[DFT-PBEsol] CdZn5As4 (P-42m), on the lattice of CdZn5P4: mean nearest-neighbour (NN) spacing = 2.438 angstrom, ⟨d⟩ from the As site to its 6 NNs = 2.477 angstrom
[PBE+D3(BJ)] ZrWS4 (P-6m2): E_form = -1.14 eV/atom
[DFT-PBE] CrMoN2 (P-3m1), P-3m1 order with 12% unlike pairs: volume = 9.2 Å^3/atom
[BLYP] TiAgAl2 (P3m1): average DOS within approximately ±0.2 eV of the Fermi level = 0.955 states/eV per atom
[DFT-PBEsol] ordered SrHf0.5Zr0.5O3 (P4/mmm): volume = 14.0 Å^3/atom
[DFT-PBEsol] PbGe2 (P-3m1): average DOS within approximately ±0.2 eV of the Fermi level = 0.154 states/eV per atom
[DFT-PBEsol] InBP2 (R3m): theoretical density = 4.359 g/cm^3, mean nearest-neighbour (NN) spacing = 2.118 angstrom, unit cell dimension a = 3.629 angstrom, c = 18.80 angstrom, average first-shell bond length around the P site = 2.115 angstrom
[MACE-MPA-0 (machine-learned potential)] KLaRu2O6 (I-42m), -1.5% biaxial strain in the (001) plane: elastic strain energy = 3.235 meV per atom, avg. in-plane stress (+ = tension) = -2.794 GPa
[DFT-PBEsol] TaAl (P4/mmm), +2% uniaxial strain along [001], other dimensions held: theoretical bandgap = 0.00 eV [measured: unstrained TaAl (phase not stated): band gap = 0 eV (metallic, no gap)]
[DFT-r2SCAN] VPtNi (Imm2): average DOS within approximately ±0.2 eV of the Fermi level = 0.750 states/eV per atom, mean magnitude of the group velocity on the Fermi surface = 3.831 10⁵ m/s
[PET-OMat-S (machine-learned potential)] Cu2Al3 (P-3m1) (remark: without LO-TO splitting): highest-frequency Γ mode without LO–TO splitting = 344 cm⁻¹
[DFT-PBEsol] Fe (Fm-3m), no spin: volume = 10.0 Å^3/atom [measured: Fe (Fm-3m): volume = 11.58 Å³/atom (diffraction)]
[PET-OMAD-S (machine-learned potential)] Hf2TiC3 (P-3m1), -0.75% biaxial strain in the (0001) plane: elastic strain energy = 2.014 meV per atom, avg. in-plane stress (+ = tension) = -3.765 GPa
[MACE-MPA-0 (machine-learned potential)] InPbO2 (P4/mmm): minimum optical phonon frequency ω_min at the Γ point (imaginary modes negative) = -240.9 cm⁻¹
[DFT-PBEsol] WSiO4 (Pnna): average DOS within approximately ±0.4 eV of the Fermi level = 0.359 states/eV per atom
[DFT (LDA)] K3Cl2I (P-6m2), at 6 GPa (remark: without LO-TO splitting): highest-frequency Γ mode without LO–TO splitting = 253 cm⁻¹
[DFT-PBE] KO3Br (R3m): hole eff. mass (directional harmonic avg.) = 1.911 m₀
[DFT-r2SCAN] ordered Hf0.25Zr0.5Ti0.25O2 (C222): electron effective mass m* = 0.94 m₀
[DFT-PBEsol] MgAl2HfO6 (Imm2): hole eff. mass (directional harmonic avg.) = 1.259 m₀
[DFT-PBEsol] Nb3Zn (Pmm2) (remark: without LO-TO splitting): highest-frequency Γ mode without LO–TO splitting = 214 cm⁻¹
[DFT-PBE] Bi2O3 (R-3c): theoretical density = 9.165 g/cm^3, mean nearest-neighbour (NN) spacing = 2.290 angstrom, unit cell dimension a = 6.378 angstrom, ⟨d⟩ from the Bi site to its 6 NNs = 2.414 angstrom [measured: Bi2O3 (bismite, P21/c): density = 9200 kg/m³ (298 K)]
[GFN1-xTB (tight binding)] CuPt-ordered In0.5Ga0.5P (R3m), +1% uniaxial strain along [0001]: minimum optical phonon frequency ω_min at the Γ point (imaginary modes negative) = 55.19 cm⁻¹
[vdW-DF-cx] ordered Zr0.5Ti0.5Ge (P4/mmm): volume = 18.9 Å^3/atom
[DFT-PBEsol] PdAuBi8 (C222): unit cell dimension a = 6.638 angstrom, unit-cell edge length b = 12.68 angstrom, c = 6.718 angstrom, theoretical density = 11.61 g/cm^3, mean nearest-neighbour (NN) spacing = 2.915 angstrom, shortest Bi–neighbor distance in the first coordination shell = 2.880 angstrom